WC predicts that InSn in P63/mmc (remark: doubtful: it includes the strain energy of another functional's geometry) has an E − E(Cmme) of 80.97 meV/atom. rev-vdW-DF2 gives HfSi2C3 in P3m1 a heat of formation of 0.5 eV/atom. SevenNet-l3i5 (machine-learned potential) gives ordered Ga0.5Al0.5Sb in Pmn21 a heat of formation of -0.2 eV/atom. PBE predicts that PtNiGeSi in Pm ((001) plane strained biaxially by -1.2%) has a first-shell Pt bond distance (max.) of 2.987 angstrom and an out-of-plane strain ε_⊥ for the (001) orientation of 1.346 %. mBJ gives ordered Si2.5Ge0.5N4 in Pm (uniaxially strained by +3% along [100]) a calculated bandgap of 5.0 eV. r2SCAN predicts that Ti2NbVN4 in C2/m ((100) plane strained biaxially by +0.8%) has a first-shell Nb bond distance (max.) of 2.172 angstrom and an out-of-plane strain ε_⊥ for the (100) orientation of -0.649 %. PBEsol predicts that Pb2SnTiO6 in P4mm has an atomic volume of 13 Å³/atom. SevenNet-l3i5 (machine-learned potential) predicts that SrMg2F6 in P-3m1 has a heat of formation of -3.5 eV/atom. PBEsol gives Cd4Hg2SeTe5 in P3m1 ((0001) plane strained biaxially by +2.4%) an out-of-plane strain ε_⊥ for the (0001) orientation of -2.074 %. vdW-DF gives ordered NiS0.5Se0.5 in R-3m an atomic volume of 15 Å³/atom. PBEsol predicts that InGaO3 in R-3c has an atomic volume of 11 Å³/atom. In experiments on InGaO3 (P63/mmc), the volume is 11.42 Å³/atom (diffraction). PBEsol gives RbScFeN2 in P-4m2 (remark: not the ground state) an atomic volume of 19 Å³/atom. PBE gives CuGaSeTe in P4/mmm a heat of formation of -0.2 eV/atom. r2SCAN predicts that Cu2MnSn in Cmcm (-2.25% biaxial strain parallel to (100), zero out-of-plane strain) has a calculated bandgap of 0.0 eV. GFN1-xTB (tight binding) gives InAs ((001) plane strained biaxially by -2.4%) an atomic volume of 28 Å³/atom. In experiments on unstrained InAs (F-43m), the volume is 27.79 Å³/atom (diffraction). PBE gives Si a lattice parameter a of 5.475 angstrom, a D_calc of 2.273 g cm⁻³ and a mean nearest-neighbour distance of 2.371 angstrom. Measurements on Si (Fd-3m) find a = 5.4 Å (approximate, rounded value) and a density of 2.34 g/cm³ (approximate).